Computed values

Q: What does GGA-PBE give for a (0001) slab of In (about 14 Å thick, with tin in place of the outermost indium)?
A: The work function is 4.08 eV.

Task: estimate the LDA result for the (1 0 0) surface of tetragonal PbRuO4 in P-421m (film 4.7 angstroms in thickness).
Answer: electron affinity 5.47 eV

Task: estimate the LDA result for orthorhombic PbSnNF in Pmm2.
Answer: density of states within about 0.2 eV of the Fermi level 0.212 states/eV per atom and mean Fermi velocity 4.281 10⁵ m/s

Q: What does rSCAN give for a neutral silicon-on-magnesium antisite (Si_Mg) (site 2 of 2) in rhombohedral ordered MgSn0.5Si0.5O3 in R3 (40-atom cell, μi = μi(pure element)) (remark: doubtful: it includes the strain energy of another functional's geometry)?
A: The defect formation energy is 5.28 eV.

Q: What does PET-OMat-S (machine-learned potential) give for tetragonal SrLaBi in I4/mmm?
A: The shear modulus (Hill average) is 19.77 GPa, the Young's modulus (Hill average) is 48.70 GPa, the elastic constant C11 is 48.64 GPa, the elastic constant C12 is 13.29 GPa, the elastic constant C13 is 21.59 GPa and the elastic constant C33 is 69.38 GPa.

Task: estimate the AM05 result for bismuth on the tin site (Bi_Sn) in orthorhombic ordered Sn0.25Si0.75O2 in Immm (substituted fraction x = 1/4).
Answer: calculated widest gap near the Fermi level 1.729 eV and calculated gap between filled and empty levels 0.000 eV

Q: What does LDA give for monoclinic ordered Al0.5Ga0.5As0.5Sb0.5 in Pm?
A: The lattice constant a is 7.177 Å, the lattice constant b is 4.151 Å and the lattice constant c is 7.191 Å.

Q: What does GGA-PBEsol give for the (0 1 0) surface of orthorhombic ordered RhSi0.5Ge0.5 in Pmc21 (film 6.4 angstroms in thickness)?
A: The mean distance to the nearest neighbour is 2.318 Å, the distance between the film's outermost nuclei is 5.321 Å and the shortest distance between two atoms is 2.251 Å.

Q: What does GGA-PBEsol give for a neutral tungsten-on-molybdenum antisite (W_Mo) in hexagonal ordered W0.5Mo0.5N in P-6m2 (36-atom cell, μi = μi(pure element))?
A: The defect formation energy is 0.51 eV.

Task: estimate the GGA-PBEsol result for In3GaSb4 in P-43m (remark: doubtful).
Answer: Poisson's ratio (Hill average) 0.313, Vickers hardness (empirical estimate) 2.880 GPa, longitudinal speed of sound in a polycrystal 3.519 km/s, transverse speed of sound in a polycrystal 1.836 km/s and elastic Debye temperature 190.5 K

Q: What does PET-OMat-S+D3(BJ) (machine-learned potential) give for nitrogen on the phosphorus site (N_P) in trigonal Ga3PAs2 in P3m1 (substituted fraction x = 1/4)?
A: The substitution energy is 1.04 eV.

Task: estimate the PET-OMat-S (machine-learned potential) result for orthorhombic Mg2InSn in Cmmm.
Answer: volume 23.8 Å³/atom

Task: estimate the r²SCAN result for ZrTiS2Se2 in P-3m1 (remark: doubtful: it includes the strain energy of another functional's geometry).
Answer: energy of formation -1.54 eV/atom

Task: estimate the PBE+D3(BJ) result for a sheet of Sb2Se3 in Pnma (1 layer).
Answer: ionization energy 5.17 eV
In experiments on Sb2Se3 (orthorhombic, Pbnm setting, Pnma), the ionisation energy is 5.13 eV ((100) face, XPS valence band edge and secondary electron cut-off).

Q: What does r²SCAN give for monoclinic ordered Sn0.375Si0.625 in Cm?
A: The density is 4.098 g/cm³, the mean distance to the nearest neighbour is 2.475 Å, the lattice constant a is 15.48 Å, the lattice constant b is 4.097 Å, the lattice constant c is 7.137 Å and the β of the conventional cell is 117.3 °.

Task: estimate the PET-OMAD-S (machine-learned potential) result for monoclinic ordered BiSeI0.25Br0.75 in Pm.
Answer: shear modulus (Hill average) 6.02 GPa, Young's modulus (Hill average) 15.76 GPa, highest zone-centre vibration of the computed cell 180.5 cm⁻¹, Poisson's ratio (Hill average) 0.309, longitudinal speed of sound in a polycrystal 1.784 km/s and transverse speed of sound in a polycrystal 0.938 km/s

Task: estimate the GGA-PBEsol result for monoclinic Si6GeCSn4 in C2.
Answer: mean distance from Ge to its 4 nearest neighbours 2.576 Å and mean distance from C to its 4 nearest neighbours 2.118 Å

Task: estimate the LDA result for the (11-20) surface of trigonal NaCrS2 in P-3m1 (film 3.5 angstroms in thickness).
Answer: net moment 0.75 μB/atom

Q: What does LDA give for As substituting for Se in a sheet of FeSe (25% As) (remark: doubtful)?
A: The density of states within about 0.4 eV of the Fermi level is 0.916 states/eV per atom, the net spin moment of the cell is 0.003 μB and the largest spin moment on one atom is 0.001 μB.

Task: estimate the HSE result for the (1 1 0) surface of zinc-blende Si0.5Ge0.5 (slab thickness 7.9 Å, H-passivated).
Answer: electron affinity 3.08 eV

Task: estimate the revPBE result for copper on the zinc site (Cu_Zn) (site 5 of 5) in triclinic MgZn5O6 in P1 (substituted fraction x = 1/10).
Answer: calculated widest gap near the Fermi level 0.631 eV and calculated gap between filled and empty levels 0.000 eV

Task: estimate the GGA-PBEsol result for a neutral oxygen-site vacancy (V_O) (next to 3 Rh and 1 Zn) in cubic ordered Mg0.5Zn0.5Rh2O4 in F-43m (28-atom cell, μi = μi(pure element)).
Answer: defect formation energy 2.86 eV

Task: estimate the GGA-PBEsol result for HgTe in F-43m (remark: doubtful).
Answer: volume 34.5 Å³/atom
Experiment gives it a volume of 33.50 Å³/atom (diffraction).

Q: What does HSE06@PBE give for a neutral oxygen-site vacancy (V_O) (next to 1 Ta) in monoclinic InTaO4 (supercell of 24 atoms)?
A: The calculated widest gap near the Fermi level is 2.992 eV and the calculated gap between filled and empty levels is 2.992 eV.

Q: What does MACE-MPA-0 (machine-learned potential) give for tetragonal CoNiIn2 in P4/mmm?
A: The volume is 15.4 Å³/atom.

Q: What does PET-MAD-S 1.6 (machine-learned potential) give for the (1 0 0) surface of monoclinic Zr5C2N3 in C2/m (film 3.6 angstroms in thickness)?
A: The surface energy is 2.12 J/m2.

Task: estimate the GGA-PBE result for zinc-blende SnC.
Answer: calculated smallest direct gap 0.651 eV

Task: estimate the r²SCAN result for a neutral silver-site vacancy (V_Ag) in orthorhombic Na3Ag2Cl5 in Immm (30-atom cell, μi = μi(pure element)).
Answer: defect formation energy 1.00 eV

Q: What does GGA-PBEsol give for the (1 1 0) surface of orthorhombic BaZnF4 in Cmc21 (film 4.0 angstroms in thickness)?
A: The electron affinity is 1.94 eV.

Q: What does vdW-DF2 give for the (1 0 0) surface of orthorhombic TaMoC2 in Imm2 (film 4.4 angstroms in thickness)?
A: The work function is 4.01 eV.

Task: estimate the revPBE result for rhombohedral TiAlO3 in R3c.
Answer: density of states within about 0.4 eV of the Fermi level 0.493 states/eV per atom, spin polarisation near the Fermi level 96.87 % and largest spin moment on one atom 0.796 μB

Task: estimate the GGA-PBEsol result for a neutral scandium-site vacancy (V_Sc) (site 3 of 3) in hexagonal GaSc5N6 in P-6m2 (supercell of 36 atoms) (remark: doubtful: the moment doesn't fit the electron count, so bands are partly filled on this k-mesh).
Answer: net spin moment of the cell 2.062 μB and largest spin moment on one atom 0.302 μB